Crystal & Symmetry & System & Method & Result & experiment \\
\hline
GeO5Sc2 & C2/c, No. 15 & +2% uniaxial deformation along [010] & r2SCAN & volume 12.8 A^3/atom & unstrained GeO5Sc2 (C2/c): volume = 12.69 Å³/atom (diffraction) \\
Ga4HgInSe8 & P-42m, No. 111 & biaxially strained by -0.5% in the (001) plane & r2SCAN & near-Fermi-level density of states (DOS, window half-width ≈ 0.4 eV) 0.286 states/eV per atom; E(ε) − E(0) 0.279 meV/atom; average of the two in-plane principal stresses (tension taken as positive) -0.235 GPa & - \\